First-principles data

According to r²SCAN, cubic double perovskite Sr₂NiMoO₆ has a largest spin moment on one atom of 1.665 μB. Measurements on Sr2NiMoO6 (I4/m) find an ordered moment of 1.88 μB (for Ni, at 20 K, by neutron diffraction, on a powder). According to GGA-PBEsol, cadmium tin oxide (CdSnO₃) (R32, rhombohedral) (-3% biaxial strain in the (0001) plane) has a strain normal to the (0001) plane of 3.231 %. According to GGA-PBEsol, barium lead niobium oxide (BaPbNb₂O₆) (P4mm, tetragonal) (-1% biaxial strain in the (001) plane) has a lattice constant a of 5.696 Å, a lattice constant c of 4.077 Å, a density of 7.864 g/cm³, a mean distance to the nearest neighbour of 2.185 Å, a shortest distance from Nb to its first shell of neighbours of 2.014 Å and a longest distance from Nb to its first shell of neighbours of 2.039 Å. At the GFN1-xTB (tight binding) level, titanium oxide (TiO) (P6̄m2, hexagonal) shows an energy relative to the C2/m structure of 189.5 meV/atom. According to DFT-LDA, a sheet of Hf2ZrS2Se4 (+0.75% uniaxial strain in its plane, at right angles to a shortest lattice vector) (remark: doubtful) has an electron affinity of 5.2 eV. According to DFT-LDA, tetragonal PbTiO₃ has a lowest optical phonon at the zone centre (negative if imaginary) of 79.67 cm⁻¹. According to DFT-LDA, Pb₂SeTe (P4mm, tetragonal) (+1% uniaxial strain along [001]) has a volume of 30 Å³ per atom. According to PET-OMat-S (machine-learned potential), GeSi₅ (Imm2, orthorhombic) (remark: without LO-TO splitting) has a highest zone-center phonon of 496 cm⁻¹. At the PET-OMat-S (machine-learned potential) level, BaSrHf2O6 (P4/mmm) shows a bulk modulus of 160 GPa. According to PW91, BaCaHfTiO₆ (I4̄, tetragonal) (-3% biaxial strain in the (001) plane) has a calculated band gap of 3.1 eV. At the r²SCAN level, NiCu7In4 (P-3m1) (at 16 GPa) shows a volume of 13 Å³ per atom. At the GGA-PBEsol level, Al (Fm3̄m, cubic) (at 4 GPa) shows a density of states within about 0.2 eV of the Fermi level of 0.377 states/eV per atom and a mean Fermi velocity of 14.82 10⁵ m/s. At the GGA-PBE level, C2Si (P3m1) shows a volume of 9 Å³ per atom. At the GGA-PBEsol level, SnPb2S3 (Immm) (+1.5% biaxial strain in the (001) plane) shows an energy relative to the unstrained cell of 3.669 meV/atom and a mean in-plane stress, positive in tension of 1.539 GPa. According to GGA-PBEsol, Sc₂TiSiO₇ (Cm, monoclinic) (-0.5% uniaxial strain along [100]) has a longest distance from Si to its first shell of neighbours of 1.668 Å and a mean transverse strain of 0.191 %. At the revPBE level, Li₂IBr (P4/mmm, tetragonal) shows an electron effective mass of 0.35 electron masses.